DFT results

When a neutral P-site vacancy (site 3 of 4) in triclinic In₇P₄Sb₃ (P1) (supercell size: 28 atoms, reference: pure elements) is calculated with r2SCAN+SOC (remark: doubtful: it includes the strain energy of another functional's geometry), the energy of formation is 2.5 eV.
When a substitutional Zr impurity at the W site (next to 6 Si, 2 Ti and 4 W) in orthorhombic Si₈Ti₃V₃W₂ (Pmm2) (1/4 substitution) is calculated with GGA-PBEsol, the ΔE_sub is -0.3 eV.
When anti-K2NiF4-type Br₂K₄O is calculated with GGA-PBEsol, the V/N is 31 A^3/atom. In the lab, it shows a volume of 31.25 Å³/atom (diffraction).
We ran PBEsol+D3(BJ) on monoclinic Al₃AsInP₃ (Pm) and found that its direction-averaged hole mass m_h (harmonic mean) is 0.355 m_0.
When a substitutional Al impurity at the Si site (4-fold site) in a sheet of Si₂Te₃ (1/16 substitution) is calculated with r2SCAN meta-GGA, the E_vac − E_F is 4.7 eV.
We ran r2SCAN+SOC on a neutral C-site vacancy (next to 2 Ti, 3 V and 1 Zr) in triclinic C₆Ti₂V₃Zr (P1̄) (supercell size: 24 atoms, reference: pure elements) (remark: doubtful: it includes the strain energy of another functional's geometry) and found that its energy of formation is 0.4 eV.
We ran HSE06 hybrid DFT on a neutral C interstitial in Y3PtGa3Sn2 (P31m) (27-atom cell, from the pure elements) (remark: doubtful: it includes the strain energy of another functional's geometry) and found that its energy of formation is 1.7 eV.
When a (112̄0)-oriented rhombohedral CdPb₃S₂Se₂ surface (R3̄m) (4.2 Å thick layer) is calculated with HISS+SOC (remark: doubtful: it includes the strain energy of another functional's geometry), the surface energy is 0.1 J m-2.